DFT results

crystal & space group & system & theory & remark & result & measured \\
\hline
monoclinic MoTe2 & - & ultrathin sheet, 1-layer & r2SCAN+D3(BJ) & - & electron work function 4.66 eV & MoTe2 (1T' (monoclinic), P21/m): work function = 4.5 eV (film, UPS) \\
Y3Sc3FeSbP & Pm & - & PET-OMat-S (machine-learned potential) & - & incompressibility 65 GPa & - \\
θ-Al2O3 & - & - & HSE06@PBE & - & calculated bandgap 6.59 eV & band gap = 7.4 eV (θ) \\
CuAu-I Al0.5In0.5As & - & - & LDA & - & incompressibility 68 GPa & - \\
InGaPSb & Cm & - & WC & - & volume per atom 27.4 A^3/atom & - \\
NbW3Te4Se4 & - & ultrathin sheet & r²SCAN & - & density of states within about 0.4 eV of the Fermi energy 0.527 states/eV per atom & - \\
ordered CdS0.5Te0.5 & P3m1 & neutral S vacancy defect, biaxially strained by -0.75% in the (0001) plane (ordered-cell indices), supercell of 36 atoms, chemical potentials of the pure elements & PBEsol & - & energy of formation 2.63 eV & - \\
WMo2S3Se3 & Cm & sheet, 1 layer & HSE06@PBE & doubtful & ionization potential (IP) 5.76 eV & - \\
Bi2TiAlO6 & I4mm & - & PBEsol & - & magnetization M 0.05 μ_B/atom & - \\
TaV & Pm-3m & - & PW91 & doubtful: it includes the strain energy of another functional's geometry & enthalpy of mixing ΔH_mix with respect to pure Im-3m vanadium and Im-3m tantalum 22.50 meV/atom & - \\
MnPtFe6 & P4/mmm & neutral Pt vacancy, 32-atom cell & r²SCAN & - & density of states within about 0.4 eV of the Fermi energy 0.720 states/eV per atom; spin polarisation near the Fermi level -49.61 %; total magnetic moment per cell 80.18 Bohr magnetons; maximum site-projected spin moment 3.204 Bohr magnetons & - \\
GaSn & I-4m2 & - & r²SCAN & - & volume per atom 23.1 A^3/atom & - \\